Simulation summary

orthorhombic Sr₂Pt₂GaAl in Ibam | r2SCAN | lattice constant a: 6.304 Å | lattice constant b: 14.07 Å | lattice constant c: 6.308 Å | density: 7.861 g/cm³ | mean distance to the nearest neighbour: 2.795 Å | shortest distance between two atoms: 2.537 Å
monoclinic Sn₂Se₃ in Cc | r2SCAN | lattice constant a: 7.596 Å | lattice constant b: 11.86 Å | lattice constant c: 7.856 Å
trigonal Mo₃SnS₆Se₂ in P3m1, germanium on the tin site, 1 in 4 | r2SCAN+rVV10 | lattice constant a: 3.294 Å | lattice constant c: 25.29 Å | mean distance from the doped site to its 6 nearest neighbours: 2.811 Å | change in volume per atom: 0.251 %
rhombohedral CaYTeSe in R3m | r2SCAN | lattice constant a: 4.238 Å | lattice constant c: 21.29 Å | density: 5.049 g/cm³ | mean distance to the nearest neighbour: 2.970 Å | shortest distance between two atoms: 2.925 Å
tetragonal EuGa₂Al₂ in I4/mmm | PBEsol | lattice constant a: 4.221 Å | lattice constant c: 10.90 Å | density: 5.904 g/cm³ | mean distance to the nearest neighbour: 2.662 Å | shortest distance between two atoms: 2.453 Å [experiment: a = 4.33, c = 10.925 Å (tetragonal ordered BaAl4-type, Al on 4d and Ga on 4e, 90 K, single crystal X-ray diffraction)]
Sr2Au3Bi in Fmmm | r2SCAN | lattice constant a: 8.230 Å | lattice constant b: 9.703 Å | lattice constant c: 16.71 Å
ZrNb3Fe8 in R3m | r2SCAN | lattice constant a: 4.912 Å | lattice constant c: 24.09 Å
monoclinic KPO₂H₂ in C2/c, silicon on the phosphorus site, 1 in 4 | HSE06 | lattice constant a: 7.398 Å | lattice constant b: 7.522 Å | lattice constant c: 7.283 Å | mean distance from the doped site to its 4 nearest neighbours: 1.555 Å | change in volume per atom: 1.287 %
zircon-type GdVO₄, germanium on the oxygen site, 1 in 24 | PBEsol | lattice constant a: 7.191 Å | lattice constant c: 6.484 Å | mean distance from the doped site to its nearest neighbour: 1.969 Å | change in volume per atom: 3.088 %
zinc-blende InSb, palladium on the indium site, 1 in 16 | r2SCAN | lattice constant a: 6.514 Å | mean distance from the doped site to its 4 nearest neighbours: 2.596 Å | change in volume per atom: -1.975 %
tetragonal WMoRhAl₅ in P4/mmm, cadmium on the aluminum site (next to 6 Al, 2 Mo, 2 Rh and 2 W), 1 in 20 | r2SCAN | lattice constant a: 3.827 Å | lattice constant c: 8.170 Å | mean distance from the doped site to its 12 nearest neighbours: 2.809 Å | change in volume per atom: 1.028 %
PtSnNb₂S₈, isolated sheet | r2SCAN | lattice constant a: 3.515 Å | lattice constant b: 12.30 Å | height between the outermost atoms: 3.164 Å
tetragonal YPd₂Si₂ in I4/mmm | r2SCAN | lattice constant a: 4.131 Å | lattice constant c: 9.941 Å | density: 7.008 g/cm³ | mean distance to the nearest neighbour: 2.539 Å | shortest distance between two atoms: 2.324 Å [experiment: a = 4.128, c = 9.857 Å (powder, X-ray diffraction)]
monoclinic Ti₈C₃N₄ in C2/m | r2SCAN | lattice constant a: 8.526 Å | lattice constant b: 8.538 Å | lattice constant c: 6.026 Å
triclinic Ga₈Se₃S₅ in P1 | r2SCAN+D3(BJ) | lattice constant a: 3.646 Å | lattice constant b: 6.314 Å | lattice constant c: 16.19 Å
Co3AsO8 in R-3m | r2SCAN | lattice constant a: 5.588 Å | lattice constant c: 13.68 Å
monoclinic In₅AlP₄As₂ in Pm | r2SCAN | lattice constant a: 5.896 Å | lattice constant b: 4.174 Å | lattice constant c: 12.51 Å
tetragonal TiRh₄Zn₂Ge in P4/mmm, aluminum on the germanium site, 1 in 4 | r2SCAN | lattice constant a: 4.219 Å | lattice constant c: 6.098 Å | mean distance from the doped site to its 8 nearest neighbours: 2.605 Å | change in volume per atom: -0.203 %
lithium niobate-type MgTiO₃, silver on the magnesium site, 1 in 8 | r2SCAN | lattice constant a: 5.102 Å | lattice constant c: 13.78 Å | mean distance from the doped site to its 6 nearest neighbours: 2.252 Å | change in volume per atom: 1.772 %
rhombohedral PtAu₂Sn₃ in R3̄c, indium on the tin site, 1 in 12 | r2SCAN | lattice constant a: 7.323 Å | lattice constant c: 16.89 Å | mean distance from the doped site to its 6 nearest neighbours: 2.826 Å | change in volume per atom: -0.231 %
Y3ScIn4N8 in Cm, Cd substituting for In (site 3 of 4), 1 in 8 | r2SCAN | lattice constant a: 21.85 Å | lattice constant b: 3.370 Å | lattice constant c: 5.792 Å | mean distance from the doped site to its 6 nearest neighbours: 2.447 Å | change in volume per atom: 0.328 %
monoclinic ZrTi₂TaN₄ in P2/m, fluorine on the nitrogen site (next to 2 Ta, 3 Ti and 1 Zr), 1 in 16 | r2SCAN | lattice constant a: 5.371 Å | lattice constant b: 3.108 Å | lattice constant c: 5.375 Å | mean distance from the doped site to its 6 nearest neighbours: 2.429 Å | change in volume per atom: 1.685 %
chalcopyrite CdGeAs₂ in I4̄2d, chromium on the germanium site, 12.5% Cr | r2SCAN | lattice constant a: 5.976 Å | lattice constant c: 11.29 Å | mean distance from the doped site to its 4 nearest neighbours: 2.397 Å | change in volume per atom: -0.418 %
monoclinic GaAl₃N₄ in P2₁, silicon on the gallium site, 1 in 4 | r2SCAN | lattice constant a: 5.396 Å | lattice constant b: 5.053 Å | lattice constant c: 6.226 Å | mean distance from the doped site to its 4 nearest neighbours: 1.785 Å | change in volume per atom: -0.320 %
tetragonal Ti₂VCN₂ in I4/mmm, nickel on the vanadium site, 1 in 5 | r2SCAN | lattice constant a: 2.949 Å | lattice constant c: 12.94 Å | mean distance from the doped site to its 6 nearest neighbours: 2.140 Å | change in volume per atom: 0.411 %
MgMnHfSe4 in Imma, Bi substituting for Mn, 1 in 4 | r2SCAN | lattice constant a: 7.967 Å | lattice constant b: 7.801 Å | lattice constant c: 11.32 Å | mean distance from the doped site to its 6 nearest neighbours: 2.889 Å | change in volume per atom: 2.179 %
monoclinic MgCd₃SSe₃ in Cm, gallium on the magnesium site, 1 in 4 | r2SCAN | lattice constant a: 15.73 Å | lattice constant b: 4.265 Å | lattice constant c: 7.398 Å | mean distance from the doped site to its 4 nearest neighbours: 2.520 Å | change in volume per atom: 0.361 %
hexagonal Mn3Ge in P63/mmc, Mg substituting for Ge, 1 in 6 | r2SCAN | lattice constant a: 5.422 Å | lattice constant c: 4.365 Å | mean distance from the doped site to its 12 nearest neighbours: 2.749 Å | change in volume per atom: -1.112 %
trigonal Hf₆C in P3̄1m | r2SCAN | lattice constant a: 5.598 Å | lattice constant c: 5.200 Å
CaMn2SnO6 in R3 | HSE06 | lattice constant a: 5.257 Å | lattice constant c: 14.57 Å
tetragonal ScSbSe in P4/nmm | r2SCAN | lattice constant a: 3.858 Å | lattice constant c: 9.830 Å | density: 5.577 g/cm³ | mean distance to the nearest neighbour: 2.804 Å | shortest distance between two atoms: 2.726 Å
chalcopyrite AgGaS₂ in I4̄2d | r2SCAN | lattice constant a: 5.757 Å | lattice constant c: 10.39 Å [experiment: a = 5.75, c = 10.29 Å (chalcopyrite, 298 K)]